Simulation summary

Crystal, Space group, Case, Functional, Remark, Electron band mass [m_0], measured
LiMnPO5, P-1, -, DFT (PBEsol), -, 1.11, -
Ga3Al5PAs7, Pm, -, HLE17, -, 0.13, -
Cs4Au2AsP, Amm2, "ε = -2.4% along [100], all other strain components zero", GLLB-SC, -, 0.46, -
AgBC4N4 (silver tetracyanoborate), P-43m, at 3 GPa, r2SCAN meta-GGA, -, 2.68, -
LaNi2TaO6, R3, -, r2SCAN meta-GGA, -, 3.27, -
SiSn, F-43m, -0.75% biaxial strain in the (111) plane, GLLB-SC, doubtful, 0.14, -
LiS (dilithium disulfide), P63/mmc, under biaxial strain of +1.5% in the (0001) plane, DFT-LDA, -, 0.51, -
delafossite copper aluminum dioxide, R-3m, [0001] axis strained uniaxially by +2%, HSE06 hybrid DFT, -, 0.64, -
Be3HgSe4, P-43m, -, HLE17, -, 0.19, -
NaYCo4O8, F-43m, -, r2SCAN meta-GGA, -, 1.03, -
KBa2O6I, R-3, "ε = +1.6% along [11-20], all other strain components zero", vdW-DF-cx, -, 0.58, -
C17H22B10, P-1, at 1 GPa, AK13, doubtful, 6.85, -
CuFeBr2I2, P1, -, DFT (PBEsol), -, 3.92, -
Li2BaCrO4, I-42m, -, SCAN, -, 1.58, -
CuAlTe2, I-42d, "+1.6% uniaxial strain along [100], other dimensions held", DFT (PBEsol), -, 0.10, -
wurtzite InP, P63mc, -, HSE06 hybrid DFT, -, 0.09, "InP (P63mc): electron mass = 0.078 m_e (nanostructure, along c, magneto-photoluminescence up to 29 T)"
InGaAl5P7, R3m, under biaxial strain of +1% in the (0001) plane, r2SCAN meta-GGA, -, 0.34, -
Sr5Bi2OTe, P4/mmm, at 4.5 GPa, DFT (PBEsol), -, 0.15, -
ZrMo2O8 (zirconium(IV) molybdate), C2/m, [001] axis strained uniaxially by -1.6%, r2SCAN meta-GGA, -, 1.00, -
Cs4Pb4I3Cl9, Pm, under biaxial strain of +2% in the (100) plane, r2SCAN meta-GGA, -, 0.88, -
Tl2CdGeO4, I-4, -, DFT-LDA, doubtful, 0.75, -
KTlI2, R-3m, at 4 GPa, vdW-DF-cx, -, 0.71, -
C9H6CrO3, P21/m, -, rVV10, -, 2.75, -
KSeO4, P-1, -, TASK, -, 2.89, -
CsRhS2, R-3m, -, r2SCAN meta-GGA, -, 0.42, -
LiCu2TaSeS3, Ima2, -, r2SCAN meta-GGA, -, 1.05, -
Pb3S2Te, C2/m, "ordered, space group C2/m", AM05, doubtful, 0.15, -
C6H4BCl3N2Se, C2/m, -, HISS, -, 2.29, -
C22H12N2O2S, P-1, at 1 GPa, optB88-vdW, doubtful, 4.56, -
C3H12GaN, R3m, -, SCAN+rVV10, doubtful, 2.13, -
BSb, P42/mnm, -, TASK, -, 0.35, -
TeAsI, P21/m, under biaxial strain of +1.2% in the (100) plane, HLE16, -, 0.46, -